Calculated properties

| compound | symmetry | case | functional | remark | result | experimental value |
|---|---|---|---|---|---|---|
| MoAl5 | C2/c | - | PBEsol+DMFT | - | largest long-lived d-shell local moment in the paramagnetic state 0.074 Bohr magnetons; maximum instantaneous local moment of a d shell 1.726 Bohr magnetons | - |
| ordered Ge0.5625Si0.4375 | Pmm2 | neutral germanium-site vacancy (V_Ge) (site 6 of 9), Ge-rich case, periodic cell with 32 atoms | AM05 | doubtful: it includes the strain energy of another functional's geometry | defect formation enthalpy ΔHf 2.48 eV | - |
| orthorhombic CuGeO3 | Pmma | - | PBEsol+SOC | - | largest on-site spin moment 0.595 Bohr magnetons; maximum absolute local orbital moment 0.038 Bohr magnetons | - |
| FrPbCO3F | P-6m2 | - | N12-SX | - | calculated direct gap Eg,dir 5.207 eV | - |
| AuInTe2 | I-42m | (001) surface, 20.7 Å film | r²SCAN | - | ionization potential (IP) 5.75 eV | - |
| CaZn3Ge2 | C2/m | (110) surface, 7.8 Å film | r2SCAN+SOC | doubtful: it includes the strain energy of another functional's geometry | surface energy γ 0.75 J m-2 | - |
| MnBiO4 | - | (110) film, about 8 Å thick (on the ordered crystal's own axes), with S for the outermost O | PBEsol | - | density of electronic states g(E) within roughly 0.2 eV on either side of the Fermi level 0.252 states/eV per atom; near-EF spin polarization 91.57 %; largest on-site spin moment 2.044 Bohr magnetons | - |
| SrHI | - | sulfur incorporated on the iodine sublattice (S_I) in a sheet, on 1 of 8 sublattice sites | PBEsol | - | ionization potential (IP) 6.19 eV | - |
| ordered Cd0.25Zn0.75S | P-4m2 | antimony incorporated on the zinc sublattice (Sb_Zn) (site 1 of 2), on 1 of 12 sublattice sites | PBEsol | - | substitutional energy 3.47 eV | - |
| In3Sn3Se8 | R-3m | neutral He interstitial, 28-atom cell, from the pure elements | r²SCAN | - | defect formation enthalpy ΔHf 0.23 eV | - |
| Ag2HgGeSe2Te2 | C2 | - | HSE06 | - | mean atomic volume 29.6 Å3/atom | - |
| Ti3VCN3(11-20) slab | R3m | 7.4 Å thick film | r2SCAN+D3(BJ) | doubtful: it includes the strain energy of another functional's geometry | surface energy γ 3.51 J m-2 | - |
| Sr2Sn3O8(110) slab | C2/m | 16.7 Å thick film | PBEsol | - | ionization potential (IP) 5.51 eV | - |
| Ir2Rh | P4/mmm | (101) surface, 10.5 Å film | r²SCAN | - | density of electronic states g(E) within roughly 0.2 eV on either side of the Fermi level 1.113 states/eV per atom | - |
| Au5Ag2 | P-1 | neutral silver-site vacancy (V_Ag), Ag-rich case, periodic cell with 28 atoms | SevenNet-0 (machine-learned potential) | - | defect formation enthalpy ΔHf 0.53 eV | - |
| CuSnSb | P3m1 | neutral Sn vacancy, 27-atom cell, from the pure elements | r2SCAN+SOC | doubtful: it includes the strain energy of another functional's geometry | defect formation enthalpy ΔHf 0.73 eV | - |
| Sc2Ir3Ga | P-3m1 | indium incorporated on the gallium sublattice (In_Ga), on 1 of 6 sublattice sites | r2SCAN+SOC | doubtful | density of electronic states g(E) within roughly 0.4 eV on either side of the Fermi level 0.213 states/eV per atom | - |
| LiBaGaP2(001) slab | C2/m | 8.3 Å thick film | HSE06 | - | average nearest-neighbor distance 2.552 Å; film thickness (nucleus to nucleus) 5.671 Å; closest atom–atom distance 2.401 Å | - |
| Ba3Pt7Cu2 | R-3m | neutral copper-site vacancy (V_Cu), 36-atom simulation cell, with respect to the elemental phases | HSE06 | doubtful: it includes the strain energy of another functional's geometry | defect formation enthalpy ΔHf 0.84 eV | - |
| Sr2Rh3Zn | R-3m | neutral rhodium-on-zinc antisite (Rh_Zn), 24 atoms per supercell | r²SCAN | - | density of electronic states g(E) within roughly 0.4 eV on either side of the Fermi level 0.748 states/eV per atom | - |
| Fe14CoPt | Pm-3m | neutral cobalt-on-iron antisite (Co_Fe) (site 1 of 3), 32-atom simulation cell, with respect to the elemental phases | N12 | doubtful: it includes the strain energy of another functional's geometry | defect formation enthalpy ΔHf -0.05 eV | - |
| In2PN | Pmc2_1 | - | PBEsol | - | energy of mixing ΔE_mix (reference states: InN and InP, both in space group P63mc) 94.77 meV/atom | - |
| Sc3TiFe8 | R3m | neutral iron-site vacancy (V_Fe) (site 4 of 4), 36 atoms per supercell | r²SCAN | doubtful | density of electronic states g(E) within roughly 0.4 eV on either side of the Fermi level 0.568 states/eV per atom; near-EF spin polarization -32.59 %; net spin magnetisation per cell 39.41 Bohr magnetons; largest on-site spin moment 2.648 Bohr magnetons | - |
| ZnGaAlSe3Te | P1 | neutral selenium-site vacancy (V_Se) (site 1 of 3), 35 atoms per supercell | LDA | - | calculated largest gap near EF 1.559 eV; calculated electronic gap between occupied and empty levels 1.559 eV | - |
| InGa2Te4(101) slab | I-42m | 10.9 Å thick film | HSE06 | - | calculated energy gap 0.31 eV | - |
| PuIr2 | Fd-3m | tungsten incorporated on the plutonium sublattice (W_Pu), on 1 of 8 sublattice sites | PBEsol | - | substitutional energy 3.57 eV | - |
| ZrSe2 | P-6m2 | sheet, 3 layers | HSE06+D3 | doubtful | E_vac − E_CBM 5.47 eV | ZrSe2 (P-3m1): electron affinity 5.02 eV ((001) face, photoemission threshold minus known band gap) |
| In2GaAlNP3 | Cm | - | PBEsol | - | energy of mixing ΔE_mix (reference states: Ga3AlNP3 and In3AlNP3, both in space group R3m) -44.53 meV/atom | - |
| MnFe2Al | Fm-3m | gold incorporated on the aluminum sublattice (Au_Al), on 1 of 8 sublattice sites | r²SCAN | not the ground state | density of electronic states g(E) within roughly 0.4 eV on either side of the Fermi level 0.924 states/eV per atom; near-EF spin polarization -48.60 %; net spin magnetisation per cell 63.93 Bohr magnetons; largest on-site spin moment 2.970 Bohr magnetons | - |
| Mg3Y3IrAgCu | P3 | neutral copper-on-magnesium antisite (Cu_Mg), 27 atoms per supercell | HSE06 | - | density of electronic states g(E) within roughly 0.4 eV on either side of the Fermi level 0.622 states/eV per atom | - |
| TaVMn2Ir2Al2 | P-4m2 | neutral manganese-on-tantalum antisite (Mn_Ta), 32-atom simulation cell, with respect to the elemental phases | PET-OMat-S (machine-learned potential) | - | defect formation enthalpy ΔHf 0.81 eV | - |
| ordered Ba0.5Sr0.5Cl2(11-20) slab | R-3m | 10.0 Å thick film | PBEsol+D3(BJ) | - | E_vac − E_CBM 1.57 eV | - |